Computed values

[HSE06] Ba₂Mg(BO₃)₂ (R3̄m, #166), silicon substituting for boron: transition level ε(+/0) measured from the VBM = 3.37 eV, transition level ε(+/0) measured down from the CBM = 3.24 eV, transition level ε(0/-) measured from the VBM = 3.40 eV, transition level ε(0/-) measured down from the CBM = 3.21 eV
[HSE06] Hf(S₁₋ₓSeₓ)₂ (x = 0.2595) (P3̄m1, #164), configurationally random alloy: calculated Eg (with SOC) = 1.60 eV, calculated minimum of Ec(k) − Ev(k) over the k-points evaluated = 2.61 eV, calculated band-gap bowing = 0.28 eV
[r2SCAN] Ca6Al2O (C2/m), (20-1) surface, ending in 2 Ca over Al: azimuthally averaged tensile surface stress = 0.2 N/m
[HSE06] AgIn₂PSe₂ (I4̄m2, #119), indium vacancy (remark: further charges may be stable): transition level ε(+/-) measured from the VBM = 0.63 eV, transition level ε(+/-) measured down from the CBM = 0.23 eV, transition level ε(-/2-) measured from the VBM = 0.81 eV, transition level ε(-/2-) measured down from the CBM = 0.04 eV
[HSE06] (1 1 4) CuAl₃P₂Se₂ surface (P4̄m2, #115), outermost layer CuAl₃P₂Se₂, subsurface CuAl₃P₂Se₂, from the bulk band edges: conduction band minimum below the vacuum level = 3.79 eV
[r2SCAN] (1 1 1̄) Cs₃PuO₄(OH)₂·3H₂O surface (C2/c, #15), outermost layer H, subsurface 2 Cs, from the bulk band edges: VBM depth below vacuum = 4.75 eV
[r2SCAN] ordered Mg₀.₂₅Zn₀.₇₅S (I4̄2m, #121), self-trapped hole polaron (remark: no self-trapped carrier was found): polaron binding energy = 0.00 eV
[r²SCAN+rVV10 with HSE06 band edges] ThNBr (P4/nmm, #129), oxygen substituting for bromine, optimal growth conditions for forming the defect: formation energy (EF = Eg/2) = 2.32 eV
[r2SCAN] Rb₂TiF₆ (P6₃mc, #186), neutral titanium vacancy, under titanium-rich conditions: change in total magnetization = 0.0 μB
[HSE06] zinc-blende GaAs (F-43m), N on As's site next to N on As's site (remark: at or just beyond a band edge in HSE06): transition level ε(0/2-) measured from the VBM = 1.44 eV, transition level ε(0/2-) measured down from the CBM = -0.09 eV
[HSE06] monoclinic HfO2 (P21/c), In on Hf's site next to S on O's site (remark: In_Hf–S_O(+7) may not be converged; the host may rearrange around In_Hf(+1); the host may rearrange around S_O(+6); S_O(+6) may not be converged; a level of In_Hf–S_O may be missing): pairing energy (In_Hf• + S_O•••••• ⇌ (In_Hf-S_O)•••••••, positive means attraction) = 1.87 eV
[r2SCAN] (0 0 1) ZrCuSi surface (Pnma, #62), outermost layer Cu, subsurface Si: azimuthally averaged tensile surface stress = 1.8 N/m
[r2SCAN] TiPtGa (P6₃/mmc, #194), neutral gallium vacancy, under gallium-rich conditions: unrelaxed formation energy E_f = 2.69 eV, change in total magnetization = 1.7 μB
[r²SCAN with HSE06 band edges] Ti3O3N2 (Cmcm): Fermi-level limit for hole doping measured upward from the top of the valence band = 2.04 eV, n-type doping limit below the CBM = 0.78 eV
[r²SCAN with HSE06 band edges] NaLuS₂ (R3̄m, #166), sodium self-interstitial, optimal growth conditions for forming the defect: formation energy at the VBM for charge state +1 = -1.34 eV, formation energy at the VBM for charge state 0 = 1.89 eV
[r2SCAN] PrCuIn (P-62m), (10-10) surface, ending in Pr over Cu: surface energy = 1.20 J m⁻²
[r²SCAN+rVV10 with HSE06 band edges] ordered GeSe₀.₇₅S₀.₂₅ (P1̄, #2), fluorine substituting for sulfur: emission FWHM at 300 K for electron capture in charge state 0 = 0.32 eV
[HSE06] CdSe₁₋ₓTeₓ (x = 0.5) (P6₃mc, #186), configurationally random alloy: calculated Eg (with SOC) = 1.23 eV, calculated band-gap bowing = 0.69 eV, band gap bowing with SOC = 0.75 eV
[r²SCAN with HSE06 band edges] ZnRhF₅ (C2/c, #15), rhodium-on-zinc antisite (remark: further charges may be stable): transition level ε(+/0) measured from the VBM = 1.78 eV, transition level ε(+/0) measured down from the CBM = 1.45 eV
[HSE06] β-GeSe₂ (P2₁/c, #14), selenium vacancy, 4e Wyckoff site, (x, y, z) = (0.17, 0.02, 0.19) (remark: further charges may be stable): transition level ε(2+/0) measured from the VBM = 0.36 eV, transition level ε(2+/0) measured down from the CBM = 2.16 eV, transition level ε(0/-) measured from the VBM = 2.10 eV, transition level ε(0/-) measured down from the CBM = 0.42 eV, transition level ε(-/2-) measured from the VBM = 2.13 eV, transition level ε(-/2-) measured down from the CBM = 0.38 eV
[HSE06] wurtzite ZnO (P63mc), Na on Zn's site next to a vacancy of Zn (remark: the host may rearrange around Na_Zn–v_Zn(0)): metastable transition level ε(0/-) measured from the VBM = 1.23 eV, metastable transition level ε(0/-) measured down from the CBM = 1.30 eV
[r2SCAN] (0 0 1) Nb₂NiP surface (P2₁/m, #11), outermost layer Nb, subsurface P: azimuthally averaged tensile surface stress = -1.7 N/m
[r2SCAN] Ca₂AuN (Cmcm, #63): calculated VBM–CBM gap = 0.00 eV
[r2SCAN] Sr₃Al₂Si₂ (Immm, #71), neutral strontium vacancy, 4j, frac. coords. 0.5 0 0.18, μ_Sr at the Sr-rich limit: unrelaxed formation energy E_f = 2.54 eV
[r2SCAN] BaAg₂GeS₄ (I4̄2m, #121): average volume per atom = 23.7 Å^3/atom [experiment: volume 23.36 Å³/atom (diffraction)]
[HSE06] Sr₃VPO₈ (R3̄m, #166), configurationally random alloy: calculated Eg (with SOC) = 5.39 eV
[r²SCAN with HSE06 band edges] Ca2Ta2O7 (C2/m), Ni on Ta's site (remark: further charges may be stable): emission FWHM at 300 K for electron capture in charge state -1 = 0.61 eV
[r2SCAN] (0 0 1) EuPdGa₃ surface (Cmcm, #63), outermost layer a half-occupied layer of EuPdGa, subsurface 2 Ga: work function Φ = 3.65 eV
[r²SCAN+rVV10] (1 1 1) C₉H₇BrCuN₃O₂ surface (P1̄, #2), outermost layer CNH₂Br, subsurface CuC₄N₂H: surface energy = 0.16 J m⁻²
[r2SCAN] Cu0.5Ag0.5CrSe2 (R3m), random alloy: formation energy = -0.56 eV/atom
[r2SCAN] (0 0 1) Ga₇BN₈ surface (Cm, #8), outermost layer N, subsurface Ga₂N and, on the other side, outermost layer GaBN₂, subsurface Ga₂N₂: mean specific surface energy = 1.54 J m⁻², E_CBM − ESS (lowest unoccupied surface state) = 0.29 eV, average of the principal surface stresses (mean of both faces, tension positive) = -1.0 N/m
[HSE06] (1 1 0) Al₂GeSe surface (I4̄2d, #122), outermost layer Al₂GeSe, subsurface Al₂GeSe, from the bulk band edges: VBM depth below vacuum = 5.46 eV